First-principles data

Calculations on tetragonal Nb2LaSi2C [P4/mmm] with MACE-MPA-0 (machine-learned potential) yield a Hill shear modulus of 74.76 GPa, a Young's modulus (Voigt–Reuss–Hill average) of 192.4 GPa, a single-crystal elastic constant C11 of 306.3 GPa, a single-crystal elastic constant C12 of 122.6 GPa, a single-crystal elastic constant C13 of 88.02 GPa and a single-crystal elastic constant C33 of 192.3 GPa.
With DFT-HSE06, we obtain for tetragonal AuCdTi4 [P4/mmm] (1 + 1 superlattice) a formation energy per atom of -0.21 eV/atom.
With MACE-MPA-0 (machine-learned potential), we obtain for orthorhombic Ga2Co2Ca [Fddd] a formation energy per atom of -0.25 eV/atom.
With LAK, we obtain for Mo2CoPt [I4/mmm] a mean atomic volume of 14.5 Å3/atom.
With r2SCAN+SOC, we obtain for orthorhombic W4TaZrHf2Si4 [Amm2] (1 + 1 superlattice) a density of states N(E) averaged over approximately EF ± 0.4 eV of 0.588 states/eV per atom.
Calculations on tetragonal Ni2CoMn [P4/mmm] with TM yield a formation energy per atom of -0.06 eV/atom.
With DFT-HSE06, we obtain for tetragonal MnMgSe2 [P4/mmm] (1 + 1 superlattice) (remark: not the ground state) a max. atomic spin moment ms of 4.557 μB.
Calculations on cubic perovskite CaNbO3 [Pm-3m] with MACE-MPA-0 (machine-learned potential) yield a Hill shear modulus of 65.92 GPa, a Young's modulus (Voigt–Reuss–Hill average) of 177.4 GPa, a single-crystal elastic constant C11 of 376.2 GPa, a single-crystal elastic constant C12 of 99.12 GPa, a single-crystal elastic constant C44 of 38.05 GPa and a largest normal-mode wavenumber at the simulation cell's Brillouin-zone center of 586.5 cm⁻¹.
Calculations on tetragonal PdNiSc2 [P4/mmm] (1 + 1 superlattice) with DFT-PBEsol yield a mean atomic volume of 16.4 Å3/atom.
Calculations on orthorhombic Au2Li2SeS [Amm2] (1 + 1 superlattice) with DFT-PBEsol yield a hole effective mass (harmonic mean over directions) of 0.401 mₑ.
With DFT-HSE06, we obtain for wolframite-type scandium niobate a calculated bandgap of 5.22 eV. Measurements on it find a band gap of 4.8 eV (monoclinic wolframite-type, powder, UV-vis diffuse reflectance).
Calculations on an ultrathin sheet of SnAt2 with LDA+SOC yield an EA of 4.17 eV.
With DFT-r2SCAN, we obtain for orthorhombic Hf2ScP [Cmcm] a volumetric mass density of 9.207 g cm⁻³, a mean nearest-neighbor separation of 2.678 Å, a unit-cell parameter a of 3.521 Å, a b-axis length of 10.63 Å, a lattice parameter c of 8.341 Å and a mean separation ⟨d⟩ between phosphorus and its 9 closest neighbors of 2.770 Å.
With r2SCAN+D3(BJ), we obtain for an ultrathin sheet of Ta2CSeTe (two layers, parallel, Te over C) a density of states N(E) averaged over approximately EF ± 0.2 eV of 0.187 states/eV per atom and an interlayer binding energy of the bilayer of 0.492 J m⁻².
Calculations on cubic SnTi3 [Pm-3n] with r2SCAN+rVV10 yield a formation energy per atom of -0.35 eV/atom.
Calculations on bcc silver with DFT-HSE06 yield a density of states N(E) averaged over approximately EF ± 0.4 eV of 0.241 states/eV per atom.
With DFT-r2SCAN, we obtain for orthorhombic GaNiPdPt [Pmmm] a density of states N(E) averaged over approximately EF ± 0.4 eV of 0.622 states/eV per atom, a spin polarization near the Fermi level of -53.43 % and a max. atomic spin moment ms of 0.688 μB.
With DFT-r2SCAN, we obtain for monoclinic GaInK2S4 [C2] (1 + 1 superlattice) a hole effective mass (harmonic mean over directions) of 1.031 mₑ.
Calculations on orthorhombic NbZrCN [Pmma] with HSE03+SOC yield a mean atomic volume of 11.5 Å3/atom.
Calculations on triclinic FeAgCl3I [P1] with DFT-PBEsol yield a calculated bandgap of 0.40 eV.
Calculations on orthorhombic ZnMg3Se2S2 [Cmm2] (1 + 1 superlattice) with vdW-DF2 yield a median optical transition energy E_med of 5.896 eV.
Calculations on V2Ru3Ge2 [R3m] with vdW-DF2 (remark: doubtful: it includes the strain energy of another functional's geometry) yield a formation energy per atom of -0.10 eV/atom.
With DFT-HSE06, we obtain for rhombohedral CoBa2Ge [R3m] a calculated bandgap of 0.00 eV.
With PBEsol+DMFT, we obtain for an ultrathin sheet of Mn2SSe2 (two layers, parallel, Se over Se) a largest lasting magnetic moment of any d shell in the paramagnetic regime of 3.811 μB and a max. d-shell μ_inst of 3.952 μB.
Calculations on Pb2CdS3 [Immm] with DFT-HSE06 yield a calculated bandgap of 1.17 eV.
Calculations on orthorhombic ordered MoAs0.5P0.5 [Pmm2] (1 + 1 superlattice) with DFT-PBEsol yield a density of states N(E) averaged over approximately EF ± 0.4 eV of 0.440 states/eV per atom, a Hill shear modulus of 124.5 GPa, a Young's modulus (Voigt–Reuss–Hill average) of 313.5 GPa, an isotropic Poisson ratio (VRH) of 0.259, a longitudinal sound velocity vl (polycrystalline) of 6.818 km s⁻¹ and a transverse elastic wave velocity in the polycrystal of 3.888 km s⁻¹.
With HSE06+D3, we obtain for an ultrathin sheet of MgCaSbI (two layers, turned 180°, I over Ca) an EA of 3.49 eV.
With DFT-PBEsol, we obtain for Sr3Ca3Sn2O [P3m1] (1 + 1 superlattice) a Hill shear modulus of 22.48 GPa, a Young's modulus (Voigt–Reuss–Hill average) of 55.62 GPa, a largest normal-mode wavenumber at the simulation cell's Brillouin-zone center of 279.4 cm⁻¹, an isotropic Poisson ratio (VRH) of 0.237, a longitudinal sound velocity vl (polycrystalline) of 3.965 km s⁻¹ and a transverse elastic wave velocity in the polycrystal of 2.328 km s⁻¹.
Calculations on orthorhombic Ag2SiSSe2 [Cmc2_1] with DFT-PBEsol yield a mean atomic volume of 22.5 Å3/atom.
Calculations on orthorhombic LiLaSrSTe2 [Cmcm] with DFT-r2SCAN yield a formation energy per atom of -1.89 eV/atom.
With DFT-r2SCAN, we obtain for 2H-indium arsenide a compression modulus of 58 GPa. When InAs (F-43m) is measured, the bulk modulus is 61 GPa.
Calculations on tetragonal MgP2 [I4_122] with DFT-r2SCAN yield an effective mass of electrons of 0.22 mₑ.